## orthorhombic Cu2ZnSiSe4 (#31), Ag-on-Cu substitution (Ag_{Cu}), substituted fraction x = 1/8
HSE results
calculated widest gap near the Fermi level: 1.657 eV
calculated gap between filled and empty levels: 1.657 eV
experiment: Cu2ZnSiSe4 (Pmn21): band gap 2.35 eV (roughly, a direct gap, at room temperature, by electrolyte electroreflectance, on a single crystal)

## bcc Nb, substitutional As atom (As_{Nb}), 6.25% As doping
TM results
density of states within about 0.4 eV of the Fermi level: 1.167 states/eV per atom

## monoclinic Pd2AsTe (#14), (001)-oriented surface, 8.6 Å slab
GGA-PBEsol results
surface energy: 0.90 J/m2

## Nb4Ga2BC (P-31m)
r²SCAN results
density of states within about 0.4 eV of the Fermi level: 0.359 states/eV per atom

## monoclinic TiAl5 (#12)
MACE-MPA-0 (machine-learned potential) results
formation energy: -0.18 eV/atom

## orthorhombic ordered Ta0.375Nb0.625P (#38), W-on-Nb substitution (W_{Nb}) (site 3 of 4), substituted fraction x = 1/10
r²SCAN results
substitution energy: 1.24 eV

## monoclinic FePt (#12), (100)-oriented surface, 17.3 Å slab
vdW-DF2 results
magnetic moment: 1.63 μB/atom

## trigonal Mg3Sc9O2 (#164), Ni-on-Mg substitution (Ni_{Mg}) (site 1 of 2), substituted fraction x = 1/6
r²SCAN results
lattice constant a: 6.357 Å
lattice constant c: 7.755 Å
mean distance from the doped site to its 12 nearest neighbours: 3.097 Å
change in volume per atom: -2.341 %

## trigonal Pd2Si (#157), Sc-on-Pd substitution (Sc_{Pd}) (4-fold site), substituted fraction x = 1/18
r²SCAN results
lattice constant a: 6.652 Å
lattice constant c: 3.376 Å
mean distance from the doped site to its 4 nearest neighbours: 2.704 Å
change in volume per atom: 1.871 %

## PdTe5 (P2/m), In substituting for Pd, 1 in 4
r²SCAN results
lattice constant a: 5.287 Å
lattice constant b: 4.192 Å
lattice constant c: 8.250 Å
mean distance from the doped site to its 6 nearest neighbours: 2.994 Å
change in volume per atom: 2.856 %

## monoclinic AsP3 (#8)
PET-MAD-S 1.6 (machine-learned potential) results
remark: doubtful: it includes the strain energy of another functional's geometry
formation energy: 0.06 eV/atom

## B2 PdCu (Pm-3m)
HSEsol results
density of states within about 0.4 eV of the Fermi level: 0.473 states/eV per atom